First-principles data

r2SCAN meta-GGA run on Mg2Cd2SeTe3 [Fmm2, #42] finished: cell volume per atom = 32.6 Å^3/atom
DFT (PBEsol) run on Hf2NbSn [P4/mmm] finished: cell volume per atom = 20.1 Å^3/atom
HSE06 hybrid DFT run on TiSnO4 (titanium tin oxide) [I41md, #109] finished: cell volume per atom = 11.2 Å^3/atom
DFT (PBEsol) run on CsLaHgBr6 (cesium lanthanum mercury bromide) [P312, #149], pressure: 1 GPa finished: cell volume per atom = 37.6 Å^3/atom
rev-vdW-DF2 run on 3R-MoTe2 [R3m, #160] finished: cell volume per atom = 25.7 Å^3/atom [measured: MoTe2 (P63/mmc): volume 24.96 Å³/atom (diffraction)]
HSE06 hybrid DFT run on CsKRbIrH6 [F-43m, #216] finished: cell volume per atom = 16.9 Å^3/atom
HSE06 hybrid DFT run on TaW5 [Cmmm] finished: cell volume per atom = 16.1 Å^3/atom
DFT-LDA run on Al3NPAs [Imm2, #44], pressure: 5 GPa finished: cell volume per atom = 16.0 Å^3/atom
HISS+SOC run on InSb (indium antimonide), under uniaxial strain of +1.2% in the [110] direction finished: cell volume per atom = 34.5 Å^3/atom [measured: unstrained InSb (F-43m): volume 33.85 Å³/atom (diffraction)]
DFT-LDA run on Rb2PdTeSe [Imm2, #44] finished: cell volume per atom = 30.0 Å^3/atom
r2SCAN meta-GGA run on Na2Ga2SSe3 [C2, #5] finished: cell volume per atom = 25.4 Å^3/atom
r2SCAN+rVV10 run on intermetallic Ir3InAl2 [P4/mmm, #123] finished: cell volume per atom = 14.4 Å^3/atom
PET-OMAD-S (machine-learned potential) run on BaSnZnSb2 (barium tin zinc antimonide) [Cmc21, #36] finished: cell volume per atom = 29.7 Å^3/atom
DFT (PBEsol) run on KLiSe6At2 [R3] finished: cell volume per atom = 35.7 Å^3/atom
PET-MAD-S 1.6 (machine-learned potential) run on intermetallic SrCa3Ag6Ga2 [R3m, #160] finished: cell volume per atom = 22.2 Å^3/atom
DFT (PBEsol) run on RhSi2 (rhodium silicide) [Fm-3m, #225] finished: cell volume per atom = 14.9 Å^3/atom
SOGGA run on intermetallic ScNi4Au [F-43m, #216], under uniaxial strain of +3.6% in the [111] direction finished: cell volume per atom = 12.8 Å^3/atom
HSE06 hybrid DFT run on PtGe2 (platinum germanide) [Pnnm, #58] finished: cell volume per atom = 17.5 Å^3/atom [measured: volume 17.39 Å³/atom (diffraction)]
r2SCAN meta-GGA run on ZnCdO2 (zinc cadmium oxide) [P-6m2, #187] finished: cell volume per atom = 13.5 Å^3/atom
PET-OMAD-S (machine-learned potential) run on YRuAl [P-62m] finished: cell volume per atom = 18.3 Å^3/atom
PET-OMAD-S (machine-learned potential) run on CoSi2 (cobalt silicide) [I4/mcm, #140], pressure: 4.5 GPa finished: cell volume per atom = 11.5 Å^3/atom [measured: CoSi2 (Fm-3m) at ambient pressure: volume 12.87 Å³/atom (diffraction)]
Stillinger-Weber (force field) run on wurtzite ZnSe [P63mc, #186] finished: cell volume per atom = 22.8 Å^3/atom [measured: volume 22.39 Å³/atom (diffraction)]
HSE06 hybrid DFT run on Pb4CdTe5 (lead cadmium telluride) [I4/mmm, #139] finished: cell volume per atom = 33.4 Å^3/atom
N12 run on Mg3ZnO4 (magnesium zinc oxide) [Pm-3m, #221] finished: cell volume per atom = 9.2 Å^3/atom
SCAN+rVV10 run on ZnIn3AsSe4 [P1, #1] finished: cell volume per atom = 27.2 Å^3/atom
PET-MAD-S 1.6 (machine-learned potential) run on intermetallic BaAuZn2Sn [I4mm, #107] finished: cell volume per atom = 24.3 Å^3/atom
r2SCAN+D3(BJ) run on GaS [R-3m] finished: cell volume per atom = 21.6 Å^3/atom [measured: GaS (P63/mmc): volume 21.57 Å³/atom (diffraction)]
DFT (PBEsol) run on Al2Ga2PAs3 [Pmm2, #25] finished: cell volume per atom = 22.1 Å^3/atom
r2SCAN+rVV10+SOC run on Pb2S3 (lead sulfide) [C2/m, #12] finished: cell volume per atom = 26.7 Å^3/atom
HSE06+D3 run on Hf3S4Se2 [P31m, #157] finished: cell volume per atom = 23.7 Å^3/atom
DFT-LDA run on HfTiTa6Si4 (hafnium titanium tantalum silicide) [Amm2, #38] finished: cell volume per atom = 15.7 Å^3/atom
SevenNet-0 (machine-learned potential) run on NaYIn2Cl6 [R3] finished: cell volume per atom = 30.4 Å^3/atom